{"compound": "HfPt₄S₁₀", "space_group": "C2/m", "system": "on the lattice of HfSn4S10", "method": "GW (G₀W₀@r²SCAN)", "calculated band gap [eV]": 1.97}
{"compound": "WCu₂", "space_group": "P6/mmm", "system": "on the lattice of TiCu2", "method": "HSE06", "calculated band gap [eV]": 0.00}
{"compound": "HfZrSnS₆", "space_group": "Cm", "method": "evGW0@PBEsol", "calculated band gap [eV]": 1.61}
{"compound": "TiAu₂Zn", "space_group": "Fm3̄m", "method": "revTPSS", "calculated band gap [eV]": 0.00}
{"compound": "La4PAsSb2", "space_group": "P2/m", "system": "-0.5% uniaxial strain along [001]", "method": "HISS+SOC", "calculated band gap [eV]": 0.00}
{"compound": "zinc silicate", "space_group": "I4̄2m", "method": "DD-r²SCANH", "calculated band gap [eV]": 6.48, "experiment": "Zn2SiO4 (willemite, R-3): band gap = 5.4 eV"}
{"compound": "B3 magnesium oxide", "method": "evGW0@PBEsol", "calculated band gap [eV]": 6.34, "experiment": "MgO (Fm-3m): band gap = 7.7 eV (direct, optical)"}
{"compound": "Mg₂Sc₆N", "space_group": "Fm3̄m", "method": "PBEsol", "calculated band gap [eV]": 0.00}
{"compound": "LuWO₄", "space_group": "P2/c", "system": "at 20 GPa", "method": "HSE06", "remark": "doubtful: the run may have ended in a false, metastable or unconverged electronic or spin state", "calculated band gap [eV]": 0.00}
{"compound": "Ca₂NbO₄", "space_group": "I4/mmm", "method": "r²SCAN+rVV10", "calculated band gap [eV]": 0.00}
{"compound": "Al5PSb4", "space_group": "I-4", "system": "-2.4% biaxial strain in the (001) plane", "method": "HSE06", "calculated band gap [eV]": 1.58}
{"compound": "zirconium monosulfide", "space_group": "P4/nmm", "method": "HSE06", "calculated band gap [eV]": 0.00, "experiment": "ZrS (NaCl type, Fm-3m): band gap = 0 eV (a metal, no gap)"}
{"compound": "Pd₂CuAs", "space_group": "Fm3̄m", "method": "r²SCAN-L", "calculated band gap [eV]": 0.00}
{"compound": "CaCu₂In", "space_group": "Pmma", "method": "r2SCAN", "calculated band gap [eV]": 0.00}
{"compound": "Co₃PtN", "space_group": "Pm3̄m", "system": "+1% biaxial strain in the (001) plane", "method": "r2SCAN", "calculated band gap [eV]": 0.00}
{"compound": "anatase (titanium dioxide)", "system": "-2% biaxial strain in the (100) plane", "method": "HSE06", "calculated band gap [eV]": 3.59, "experiment": "unstrained TiO2 (anatase, I41/amd): band gap = 3.2 eV (bulk value)"}
{"compound": "CoSi", "space_group": "Pnma", "system": "+1% uniaxial strain along [010], other dimensions held", "method": "HSE06", "calculated band gap [eV]": 0.00}
{"compound": "Sr4S2BrCl3", "space_group": "Cm", "method": "optB88-vdW", "calculated band gap [eV]": 3.99}
{"compound": "ordered AlP₀.₄As₀.₆", "space_group": "I4̄m2", "method": "PBE0", "calculated band gap [eV]": 2.77}
{"compound": "CdI2-type hafnium disulfide", "system": "-4.5% uniaxial strain along [11-20], other dimensions held", "method": "SOGGA11-X", "calculated band gap [eV]": 3.00, "experiment": "unstrained HfS2 (CdI2-type layered hexagonal, P-3m1): band gap = 2.01 eV (single crystal, 300 K, optical absorption)"}
{"compound": "Mg₄Al", "space_group": "Immm", "method": "HSE06", "calculated band gap [eV]": 0.00}
{"compound": "barium metaniobate", "space_group": "C2/m", "system": "-2.4% uniaxial strain along [001]", "method": "GW (G₀W₀@r²SCAN)", "calculated band gap [eV]": 5.42, "experiment": "unstrained BaNb2O6 (C2221): band gap = 3.84 eV (powder, diffuse reflectance)"}
{"compound": "geikielite (magnesium titanate)", "system": "-3.6% uniaxial strain along [1-100], other dimensions held", "method": "r²SCAN+D3(BJ)", "calculated band gap [eV]": 3.96, "experiment": "unstrained MgTiO3 (geikielite, R-3): band gap = 3.7 eV"}
{"compound": "vanadium pentafluoride", "space_group": "Cc", "system": "at 1.5 GPa", "method": "rVV10", "calculated band gap [eV]": 3.19}